Calculations on Ti substituting for V (next to 3 F and 3 O) in V4O3F5 in Imm2 (1 in 12) with SOGGA (remark: doubtful: it includes the strain energy of another functional's geometry) yield an energy of substitution of -1.61 eV. With PBEsol, we obtain for Sr2OPo in P4/nmm, no. 129 a lowest q = 0 optical phonon frequency ν_opt (minus sign if imaginary) of 38.95 cm-1. Calculations on a Sr-on-Ba substitution (14-fold site) in Ba5Ga5Sn in P-6m2, no. 187 (site fraction 1/15) with LDA (remark: doubtful: it includes the strain energy of another functional's geometry) yield an energy of substitution of 0.08 eV. With HSE06, we obtain for a C-on-S substitution (site 1 of 3) in wurtz-stannite AgCd2GaS4 (site fraction 1/16) (remark: doubtful) a calculated maximum bandgap in the neighbourhood of the Fermi energy of 1.138 eV. In the lab, undoped AgCd2GaS4 (Pmn21) shows a band gap of 2.28 eV (single crystal, 297 K, optical absorption edge). Calculations on SrScAgSSe2 in Cmcm, no. 63 with r2SCAN+D3(BJ)-ATM yield a direction-averaged hole mass mh (harmonic mean) of 0.441 mₑ. Calculations on LuPdSi in Fdd2 with PBEsol (remark: doubtful: it relaxed to a cell whose proportions differ from the given one's by over 8%) yield a D(E) averaged from about 0.4 eV below to about 0.4 eV above EF of 0.583 states/eV per atom. With HSE06, we obtain for CaRhN in P42/mmc, no. 131 a D(E) averaged from about 0.4 eV below to about 0.4 eV above EF of 0.283 states/eV per atom. With r2SCAN, we obtain for a sheet of WMo2Se3Te3 (remark: doubtful) an ionization energy of 5.04 eV. With PBEsol, we obtain for a neutral Zn self-interstitial in BaCuZn2 in R-3m, no. 166 (32-atom host supercell, chemical potentials taken from the elemental phases) an E_f of 0.23 eV. With SG4, we obtain for In substituting for Si (4-fold site) in CoPdGe2Si2 in R3m (1 in 8) a D(E) averaged from about 0.4 eV below to about 0.4 eV above EF of 0.345 states/eV per atom. Calculations on a neutral Si vacancy (site 3 of 5) in Sn5Ge2Si5 in P3m1, no. 156 (36-atom supercell) with r2SCAN yield a D(E) averaged from about 0.4 eV below to about 0.4 eV above EF of 0.180 states/eV per atom. With r2SCAN, we obtain for LaPt4Zn6 in P-6m2, no. 187 a D(E) averaged from about 0.4 eV below to about 0.4 eV above EF of 0.340 states/eV per atom. With r2SCAN, we obtain for Ba5RhAu2 in Pbam, no. 55 an a-axis lattice constant of 9.235 Å, a unit-cell edge length b of 13.66 Å, a cell length c of 4.727 Å, a mass density of 6.590 g/cm^3, an average nearest-neighbor distance of 3.154 Å and a minimum distance between any two atoms of 3.004 Å. Calculations on Zr3Rh2PdAl3 in P-62m with HSE06 yield a formation energy per atom of -1.01 eV atom⁻¹. With HSEsol, we obtain for IrSiTe(0 1 0) in P21/c, no. 14 (d_slab = 12.5 Å) a calculated lowest direct band-gap energy E_dir of 0.648 eV. With r2SCAN, we obtain for MgCu2V2O8 in C2/m, no. 12 (remark: not the ground state) a D(E) averaged from about 0.4 eV below to about 0.4 eV above EF of 0.052 states/eV per atom, a spin polarization ratio near the Fermi energy of -50.49 % and a maximum atom-resolved spin moment of 0.606 μB.